First-principles data

Ba2ZnSn (Fm-3m) | PBEsol+SOC (remark: without LO-TO splitting) | top zone-centre optical mode: 101 cm-1
TaNiSi (F-43m), +1% biaxial strain in the (001) plane | HISS (remark: without LO-TO splitting) | top zone-centre optical mode: 329 cm-1
Bi2Te2O7 (C2/m) | optB88-vdW | calculated band gap: 2.58 eV
FeSi2 (iron disilicide) (P4/mmm) | rVV10 | electronic density of states near the Fermi level (within about 0.2 eV): 0.436 states/eV per atom | ⟨v_F⟩: 2.301 10⁵ m/s
FeZnSb (P4/nmm) | r2SCAN-L (remark: doubtful: it includes the strain energy of another functional's geometry) | E_form: 0.08 eV/atom
baddeleyite-type NbNO (P21/c), (010)-plane biaxial strain: +1% | DFT-HSE06 | mean atomic volume: 10.7 Å^3/atom; vs experiment: unstrained NbNO (P21/c): volume = 10.65 Å³/atom (diffraction)
Cu3TiSc2 (Cmmm), keeping the Sc2TiPd3 lattice | PBEsol+DMFT | calculated band gap: 0.00 eV
ZnCu2AsS4 (I-42m) | DFT-PBEsol | C33: 98.86 GPa | C44: 19.03 GPa | polycrystalline Poisson's ratio ν (Hill average): 0.394 | polycrystalline longitudinal sound velocity: 4.902 km s⁻¹ | polycrystalline transverse sound velocity: 2.053 km s⁻¹ | Debye temperature from elastic wave velocities: 259.6 K
Sb2S2Se (R-3m), (0001)-plane biaxial strain: -0.75% | DFT (LDA) (remark: doubtful: it relaxed to a cell whose proportions differ from the given one's by over 8%) | E_strain: 0.870 meV/atom | mean biaxial stress (tension positive): -0.787 GPa
AlGaIn2As4 (R3m) | DFT-HSE06 | calculated minimum direct band gap: 0.786 eV
L12 Ni3Mn, under uniaxial strain of +1% in the [110] direction | PET-OMat-S (machine-learned potential) | E_strain: 0.802 meV/atom | uniaxial stress (+ tensile, − compressive): 2.255 GPa
NaRb2P (P63/mmc) | DFT (LDA) | calculated minimum direct band gap: 0.364 eV
Au2Pd3Mg (P-3m1) | DFT-PBEsol (remark: without LO-TO splitting) | top zone-centre optical mode: 244 cm-1
SrPdO3 (P63mc) | DFT (LDA) (remark: doubtful: it includes the strain energy of another functional's geometry) | E_form: -1.73 eV/atom
MnP-type NiSi (Pnma), -3% uniaxial strain along [001] | AM05 | electronic density of states near the Fermi level (within about 0.2 eV): 0.222 states/eV per atom | E_strain: 4.595 meV/atom | uniaxial stress (+ tensile, − compressive): -4.064 GPa
TiCdSO6 (P312) | DFT-PBEsol | G_VRH: 53.26 GPa | modulus of elasticity (Hill average): 142.1 GPa | C11: 308.9 GPa | C12: 169.3 GPa | C13: 70.61 GPa
Ta4Cu3 (P6/mmm) | DFT-HSE06 | electronic density of states near the Fermi level (within about 0.4 eV): 0.597 states/eV per atom | G_VRH: 87.73 GPa | modulus of elasticity (Hill average): 228.3 GPa | C11: 324.9 GPa | C12: 142.3 GPa | C13: 102.8 GPa
Al4InP3Se3 (Pmm2) | SCAN+rVV10 | effective mass of electrons: 0.37 m0
Ga3AlSe4F4 (P3m1), keeping the AlGa3S4F4 lattice | HSE06+D3(BJ) | calculated band gap: 4.14 eV
Cd2SnPbBi4 (I-4) | WC | electronic density of states near the Fermi level (within about 0.4 eV): 0.241 states/eV per atom
LiScAlBiO6 (R3) | r2SCAN+D3(BJ) | mean atomic volume: 10.8 Å^3/atom
Al3Ga2PSb4 (R3m), +4.5% shear deformation between [0001] and [11-20] | DFT-HSE06 | calculated band gap: 0.63 eV
Mo2PtCu (Pmm2) | DFT-PBEsol | compression modulus: 266 GPa
GaPt2Mg4Si (P-6m2) | r2SCAN+rVV10+SOC | calculated band gap: 0.00 eV